Al2Li2SiGe3O12 [P1] | GGA-PBE | lattice constant a 5.436 Å | lattice constant b 6.523 Å | lattice constant c 6.581 Å | density 3.892 g/cm³ | mean distance to the nearest neighbour 1.765 Å
VP2O7 [P21/c], (001) biaxial strain, ε = -2.4% | GGA-PBEsol | lattice constant a 8.466 Å | lattice constant b 5.010 Å | lattice constant c 13.15 Å | density 2.970 g/cm³ | mean distance to the nearest neighbour 1.562 Å | shortest distance from O to its first shell of neighbours 1.511 Å
Ni2GeSi [P21/m] | GGA-PBE | lattice constant a 5.287 Å | lattice constant b 3.409 Å | lattice constant c 5.765 Å | density 6.971 g/cm³ | mean distance to the nearest neighbour 2.316 Å | β of the conventional cell 90.03 °
Au2Pd2Pt3Ni [Fmm2], (010) biaxial strain, ε = +1.5% | GGA-PBE | lattice constant a 5.618 Å | lattice constant b 9.264 Å | lattice constant c 9.782 Å | density 16.32 g/cm³ | mean distance to the nearest neighbour 2.765 Å | shortest distance from Ni to its first shell of neighbours 2.720 Å
Bi4AsO4Br [C2/m], (001) biaxial strain, ε = -3% | GGA-PBE | lattice constant a 12.55 Å | lattice constant b 3.814 Å | lattice constant c 8.330 Å | density 9.069 g/cm³ | mean distance to the nearest neighbour 2.424 Å | shortest distance from Bi to its first shell of neighbours 2.237 Å
Sn7Si5 [P3m1], 0.5 GPa | GGA-PBEsol | lattice constant a 4.234 Å | lattice constant c 21.42 Å | density 4.852 g/cm³ | mean distance to the nearest neighbour 2.581 Å | shortest distance from Sn to its first shell of neighbours 2.592 Å | longest distance from Sn to its first shell of neighbours 2.776 Å
Mo3NbTi2 [Cmmm], (001) biaxial strain, ε = +1.2% | GGA-PBEsol | lattice constant a 3.206 Å | lattice constant b 4.626 Å | lattice constant c 12.83 Å | density 8.317 g/cm³ | mean distance to the nearest neighbour 2.656 Å | shortest distance from Ti to its first shell of neighbours 2.628 Å
SnPtS4 [Imma] | GGA-PBEsol | lattice constant a 7.107 Å | lattice constant b 7.314 Å | lattice constant c 10.10 Å | density 5.591 g/cm³ | mean distance to the nearest neighbour 2.411 Å | shortest distance from Sn to its first shell of neighbours 2.552 Å
Hg2CaSb2 [I4/mmm], 2 GPa | GGA-PBEsol (remark: doubtful) | lattice constant a 4.207 Å | lattice constant c 14.82 Å | density 8.673 g/cm³ | mean distance to the nearest neighbour 3.015 Å | shortest distance from Ca to its first shell of neighbours 3.311 Å | longest distance from Ca to its first shell of neighbours 3.311 Å
Al3GaN4 [C2/m] | GGA-PBEsol | lattice constant a 10.30 Å | lattice constant b 3.303 Å | lattice constant c 10.30 Å | density 4.244 g/cm³ | mean distance to the nearest neighbour 1.903 Å | β of the conventional cell 112.5 °
Nb4Li2O11 [C2/m], 6 GPa | PBE+D3(BJ) | lattice constant a 14.92 Å | lattice constant b 3.720 Å | lattice constant c 8.918 Å | density 4.518 g/cm³ | mean distance to the nearest neighbour 1.827 Å | shortest distance from Nb to its first shell of neighbours 1.728 Å
Ru3NbTaTi [Pmm2], 2 GPa | GGA-PBEsol | lattice constant a 3.042 Å | lattice constant b 6.083 Å | lattice constant c 9.679 Å | density 11.59 g/cm³ | mean distance to the nearest neighbour 2.647 Å | shortest distance from Nb to its first shell of neighbours 2.638 Å
NbHfO4 [P-4m2] | GGA-PBEsol | lattice constant a 3.542 Å | lattice constant c 5.038 Å | density 8.809 g/cm³ | mean distance to the nearest neighbour 2.048 Å
Ti3MoN2 [Imm2] | LDA | lattice constant a 4.110 Å | lattice constant b 4.115 Å | lattice constant c 8.471 Å | density 6.203 g/cm³ | mean distance to the nearest neighbour 1.998 Å
α-cadmium sulphate [Pmn21], (001) biaxial strain, ε = +3% | GGA-PBE | lattice constant a 6.767 Å | lattice constant b 5.017 Å | lattice constant c 4.775 Å | density 4.270 g/cm³ | mean distance to the nearest neighbour 1.632 Å | shortest distance from O to its first shell of neighbours 1.488 Å [experiment: CdSO4 (Pmn21): a = 6.558, b = 4.698, c = 4.719 Å (diffraction, on the paper's own axes); unstrained CdSO4 (rhombic, Pmn21): density 4.69 g/cm³]
Ga3PSb2 [P3m1], under uniaxial strain of +1% in the [11-20] direction | GGA-PBEsol | lattice constant a 4.168 Å | lattice constant c 10.21 Å | density 5.194 g/cm³ | mean distance to the nearest neighbour 2.497 Å | shortest distance from Sb to its first shell of neighbours 2.592 Å | longest distance from Sb to its first shell of neighbours 2.651 Å
Al4Ni3 [C2/m], under uniaxial strain of -0.5% in the [010] direction | GGA-PBEsol | lattice constant a 11.30 Å | lattice constant b 3.821 Å | lattice constant c 4.761 Å | density 4.813 g/cm³ | mean distance to the nearest neighbour 2.391 Å | shortest distance from Al to its first shell of neighbours 2.375 Å
Cu2PbO2 [C2/c], -0.75% biaxial strain in the (010) plane | r²SCAN | lattice constant a 8.085 Å | lattice constant b 8.430 Å | lattice constant c 5.961 Å | density 8.108 g/cm³ | mean distance to the nearest neighbour 1.933 Å | shortest distance from Pb to its first shell of neighbours 2.277 Å [experiment: Cu2PbO2 (C2/c): a = 8.223, b = 8.289, c = 6.015 Å (diffraction, on the paper's own axes)]
TiNbSr2O6 [P4/mmm], (001) biaxial strain, ε = +1% | GGA-PBEsol | lattice constant a 5.647 Å | lattice constant c 3.950 Å | density 5.432 g/cm³ | mean distance to the nearest neighbour 2.147 Å | shortest distance from Nb to its first shell of neighbours 1.975 Å | longest distance from Nb to its first shell of neighbours 2.003 Å
Al4Ni15Ti [P4/mmm], (110) biaxial strain, ε = +1.5% | GGA-PBEsol | lattice constant a 3.540 Å | lattice constant c 17.82 Å | density 7.704 g/cm³ | mean distance to the nearest neighbour 2.472 Å | shortest distance from Al to its first shell of neighbours 2.472 Å | longest distance from Al to its first shell of neighbours 2.535 Å
SrCo2Cr2O8 [R-3] | PBE+U | lattice constant a 5.052 Å | lattice constant c 21.61 Å
K2ClBr [P-1] | r²SCAN | lattice constant a 4.559 Å | lattice constant b 7.893 Å | lattice constant c 7.907 Å | density 2.396 g/cm³ | mean distance to the nearest neighbour 3.194 Å
Co2MoVSi2 [Pmn21], (001) biaxial strain, ε = -0.75% | GGA-PBEsol | lattice constant a 3.502 Å | lattice constant b 5.930 Å | lattice constant c 6.862 Å | density 7.479 g/cm³ | mean distance to the nearest neighbour 2.316 Å | shortest distance from V to its first shell of neighbours 2.503 Å
MoWTa [Fmm2] | GGA-PBE | lattice constant a 3.211 Å | lattice constant b 4.588 Å | lattice constant c 13.55 Å | density 15.33 g/cm³ | mean distance to the nearest neighbour 2.742 Å | shortest distance from Mo to its first shell of neighbours 2.717 Å